In the lab, CrSb2 (I4/mcm) shows a saturation moment per atom of 0.4 μB (saturation moment). According to DFT-PBE, CrSb2 [Pnnm] (remark: in its own antiferromagnetic order) has a net moment of 0.0 μB/atom.

Experimentally, O3TiY (Pnma) has a saturation moment per atom of 0.168 μB (orthorhombic GdFeO3-type perovskite, single crystal, 5 K, SQUID magnetometry). At the DFT (LDA) level, perovskite O<sub>3</sub>TiY [#62] (remark: in its own antiferromagnetic order) shows a net moment of 0.0 μB/atom.

Measurements on Fe2MnSi (Fm-3m) find a saturation moment per atom of 0.525 μB (magnetization). At the revTPSS level, full-Heusler Fe<sub>2</sub>MnSi (remark: in its own antiferromagnetic order) shows a net moment of 0.0 μB/atom.

At the r²SCAN+U level, FeSO4 [Pnma] (remark: in its own antiferromagnetic order) shows a net moment of 0.0 μB/atom.